Simulation summary

cubic NbN / DFT (PBE) / volume: 10.9 Å³/atom; vs measured: volume = 10.52 Å³/atom (diffraction)
KPbCO<sub>3</sub>F (P-6m2) / DFT (PBE) / volume: 17.3 Å³/atom
CuSbSe<sub>2</sub> (P3m1) / DFT-LDA / volume: 24.3 Å³/atom
FeCoPtNi (Pmmm) / PET-OMat-S (machine-learned potential) / volume: 12.4 Å³/atom
MnFe<sub>3</sub> (P4/mmm) / MEAM (force field) / volume: 11.9 Å³/atom
LuRu<sub>3</sub>C (Pm-3m), biaxially strained by +2.4% in the (110) plane / DFT (PBEsol) / volume: 14.0 Å³/atom
Pd₃AgCoIn (P3m1, No. 156) / DFT-LDA / volume: 14.8 Å³/atom
SnSiC<sub>2</sub> (P6<sub>3</sub>mc) / PET-OMAD-S+D3(BJ) (machine-learned potential) / volume: 12.8 Å³/atom
BaHfTi<sub>2</sub>O<sub>7</sub> (Imma), pressurized to 12 GPa / r²SCAN+rVV10 / volume: 11.5 Å³/atom
Cr<sub>5</sub>B<sub>3</sub> (I4/mcm), -2.4% uniaxial strain parallel to [001] / DFT (PBE) / volume: 9.1 Å³/atom; vs measured: unstrained Cr5B3 (I4/mcm): volume = 9.18 Å³/atom (diffraction)
cubic Ag2O (Pn-3m) / DFT-LDA / volume: 17.0 Å³/atom; vs measured: volume = 17.98 Å³/atom (diffraction)
Fe3CoPtNi (P3m1) / EAM (force field) / volume: 11.5 Å³/atom
NbMoN2 (P-3m1), +3% uniaxial strain along [0001] / DFT (PBE) / volume: 10.6 Å³/atom
BiGaPSb (Pmm2) / DFT-LDA / volume: 26.0 Å³/atom
HgF (I4/mmm) / rev-vdW-DF2 / volume: 18.8 Å³/atom; vs measured: volume = 18.25 Å³/atom (diffraction)
elpasolite Cs<sub>2</sub>LiYCl<sub>6</sub>, biaxially strained by +0.5% in the (110) plane / MACE-MPA-0 (machine-learned potential) / volume: 30.4 Å³/atom; vs measured: unstrained Cs2LiYCl6 (Fm-3m): volume = 28.82 Å³/atom (diffraction)